CdI2-type PdTe$_{2}$
functional: DFT (r2SCAN)
unit cell dimension a: 4.066 angstrom
unit-cell parameter c: 5.252 angstrom
volumetric mass density: 7.987 g/cm3
mean nearest-neighbour distance: 2.720 angstrom
d$_{min}$(Pd–first shell): 2.720 angstrom
maximum first-shell bond length around palladium: 2.720 angstrom
measured: a = 4.037, c = 5.126 Å (Cd(OH)2 type, 293 K, X-ray powder diffraction), density 8.29 g/cm³ (CdI2 type, polycrystal)

RbCoZrF7 (space group Cmcm)
functional: PBE+U
unit cell dimension a: 6.591 angstrom
unit-cell parameter b: 10.98 angstrom
unit-cell parameter c: 8.307 angstrom

Pb$_{2}$ZrTiO$_{6}$ (space group Cm)
functional: DFT-PBE
unit cell dimension a: 6.057 angstrom
unit-cell parameter b: 5.851 angstrom
unit-cell parameter c: 8.012 angstrom
volumetric mass density: 7.597 g/cm3
mean nearest-neighbour distance: 2.026 angstrom
conventional unit-cell parameter β: 90.13 degrees

PbHgS$_{2}$ (space group R-3m), 1 GPa
functional: DFT (r2SCAN)
unit cell dimension a: 4.072 angstrom
unit-cell parameter c: 19.53 angstrom
volumetric mass density: 8.382 g/cm3
mean nearest-neighbour distance: 2.825 angstrom
mean distance d$_{avg}$ of the 6 nearest atoms from the S site: 2.861 angstrom

MgAg$_{2}$SnS$_{4}$ (space group I-4)
functional: DFT-PBEsol
unit cell dimension a: 5.741 angstrom
unit-cell parameter c: 11.26 angstrom
volumetric mass density: 4.358 g/cm3
mean nearest-neighbour distance: 2.446 angstrom

K$_{3}$NiSi$_{4}$ (space group Pmmn)
functional: DFT-PBE
unit cell dimension a: 6.659 angstrom
unit-cell parameter b: 12.18 angstrom
unit-cell parameter c: 5.548 angstrom

Lu$_{6}$ZnInC$_{2}$ (space group P4/mmm)
functional: DFT-PBEsol
unit cell dimension a: 4.699 angstrom
unit-cell parameter c: 9.424 angstrom
volumetric mass density: 10.01 g/cm3
mean nearest-neighbour distance: 2.545 angstrom

Cd6Se5Te (space group Cm), +2.25% biaxial strain in the (010) plane
functional: DFT (r2SCAN)
unit cell dimension a: 23.31 angstrom
unit-cell parameter b: 4.294 angstrom
unit-cell parameter c: 7.332 angstrom
volumetric mass density: 5.418 g/cm3
mean nearest-neighbour distance: 2.690 angstrom
d$_{min}$(Cd–first shell): 2.667 angstrom

Co$_{2}$S$_{2}$O$_{9}$ (space group Fdd2)
functional: PBE+U
unit cell dimension a: 7.012 angstrom
unit-cell parameter b: 26.37 angstrom
unit-cell parameter c: 7.089 angstrom

W$_{2}$Ni$_{3}$Si Laves phase
functional: DFT-PBE
unit cell dimension a: 4.751 angstrom
unit-cell parameter c: 7.545 angstrom
volumetric mass density: 12.88 g/cm3
mean nearest-neighbour distance: 2.469 angstrom
d$_{min}$(Si–first shell): 2.345 angstrom
maximum first-shell bond length around silicon: 2.345 angstrom

Hf$_{2}$Nb$_{3}$N$_{5}$ (space group R-3m)
functional: DFT-PBEsol
unit cell dimension a: 3.133 angstrom
unit-cell parameter c: 38.16 angstrom
volumetric mass density: 10.84 g/cm3
mean nearest-neighbour distance: 2.206 angstrom

Ru$_{2}$NiAl (space group Fm-3m), 2 GPa
functional: DFT-PBEsol
unit cell dimension a: 5.846 angstrom
volumetric mass density: 9.568 g/cm3
mean nearest-neighbour distance: 2.531 angstrom
d$_{min}$(Ni–first shell): 2.531 angstrom
maximum first-shell bond length around nickel: 2.531 angstrom
volumetric change: -0.794 %

YNbO$_{4}$ (space group I-4m2), ε_[110] = +2%, uniaxial
functional: DFT-PBEsol
unit cell dimension a: 4.009 angstrom
unit-cell parameter c: 10.88 angstrom
volumetric mass density: 4.669 g/cm3
mean nearest-neighbour distance: 2.009 angstrom
d$_{min}$(Y–first shell): 2.146 angstrom
maximum first-shell bond length around yttrium: 2.146 angstrom
measured: unstrained YNbO4 (β-fergusonite, C2/c): density 5.57 g/cm³ (calculated from cell)

WMoSSe$_{3}$ (space group Cm), -2.4% (100) biaxial strain
functional: PBE+D3(BJ)
unit cell dimension a: 26.12 angstrom
unit-cell parameter b: 3.168 angstrom
unit-cell parameter c: 5.482 angstrom
volumetric mass density: 8.216 g/cm3
mean nearest-neighbour distance: 2.472 angstrom
d$_{min}$(Mo–first shell): 2.393 angstrom

Ag$_{3}$Ga$_{3}$Sn$_{2}$ (space group Pmm2), 1 GPa
functional: DFT-PBE
unit cell dimension a: 4.627 angstrom
unit-cell parameter b: 5.830 angstrom
unit-cell parameter c: 6.096 angstrom
volumetric mass density: 7.777 g/cm3
mean nearest-neighbour distance: 2.884 angstrom
d$_{min}$(Sn–first shell): 2.978 angstrom

V$_{2}$Se$_{5}$ (space group I4/mmm), 6 GPa
functional: DFT (r2SCAN)
unit cell dimension a: 6.545 angstrom
unit-cell parameter c: 9.113 angstrom
volumetric mass density: 4.226 g/cm3
mean nearest-neighbour distance: 2.247 angstrom
d$_{min}$(V–first shell): 2.154 angstrom
maximum first-shell bond length around vanadium: 2.317 angstrom

cubic Laves phase LuFe$_{2}$, without spin polarization
functional: DFT-PBE
unit cell dimension a: 7.035 angstrom
volumetric mass density: 10.94 g/cm3
mean nearest-neighbour distance: 2.630 angstrom
measured: LuFe2 (C15 Cu2Mg type, Fd-3m): a = 7.222 Å

ThGa (space group Pnma), ε_[001] = -1.5%, uniaxial
functional: DFT (r2SCAN)
unit cell dimension a: 16.52 angstrom
unit-cell parameter b: 4.140 angstrom
unit-cell parameter c: 5.981 angstrom
volumetric mass density: 9.802 g/cm3
mean nearest-neighbour distance: 2.874 angstrom
d$_{min}$(Th–first shell): 3.120 angstrom
measured: ThGa (Pnma): a = 16.346, b = 4.136, c = 6.053 Å (diffraction, on the paper's own axes)

Ca$_{2}$LaFeO$_{6}$ (space group R-3), -1.2% (0001) biaxial strain
functional: DFT-PBE
unit cell dimension a: 5.799 angstrom
unit-cell parameter c: 13.71 angstrom
volumetric mass density: 4.629 g/cm3
mean nearest-neighbour distance: 2.021 angstrom
d$_{min}$(Fe–first shell): 1.881 angstrom
maximum first-shell bond length around iron: 1.881 angstrom

FeB-type TiSi, -1.5% (010) biaxial strain
functional: DFT-PBEsol
unit cell dimension a: 6.355 angstrom
unit-cell parameter b: 3.660 angstrom
unit-cell parameter c: 4.890 angstrom
volumetric mass density: 4.436 g/cm3
mean nearest-neighbour distance: 2.454 angstrom
d$_{min}$(Ti–first shell): 2.518 angstrom
measured: TiSi (Pnma): a = 6.55, b = 3.64, c = 4.99 Å (published cell of synthetic TiSi, on the paper's own axes); unstrained TiSi (orthorhombic, Pnma): density 4.24 g/cm³

HfNbC2 (space group P4/mmm)
functional: DFT-PBE
unit cell dimension a: 3.227 angstrom
unit-cell parameter c: 4.553 angstrom
volumetric mass density: 10.35 g/cm3
mean nearest-neighbour distance: 2.276 angstrom
d$_{min}$(C–first shell): 2.276 angstrom
maximum first-shell bond length around carbon: 2.282 angstrom

InGaSe2 (space group P-6m2)
functional: r2SCAN+D3(BJ)
unit cell dimension a: 3.881 angstrom
unit-cell parameter c: 16.57 angstrom
volumetric mass density: 5.263 g/cm3
mean nearest-neighbour distance: 2.539 angstrom
d$_{min}$(Ga–first shell): 2.435 angstrom
maximum first-shell bond length around gallium: 2.495 angstrom

Al$_{2}$NP (space group P3m1), 1.5 GPa
functional: DFT (LDA)
unit cell dimension a: 3.431 angstrom
unit-cell parameter c: 17.08 angstrom
volumetric mass density: 2.830 g/cm3
mean nearest-neighbour distance: 2.021 angstrom

MgCd2Zn2Te5 (space group C2/m)
functional: DFT-PBE
unit cell dimension a: 13.32 angstrom
unit-cell parameter b: 5.968 angstrom
unit-cell parameter c: 9.423 angstrom
volumetric mass density: 6.352 g/cm3
mean nearest-neighbour distance: 2.901 angstrom
conventional unit-cell parameter β: 134.7 degrees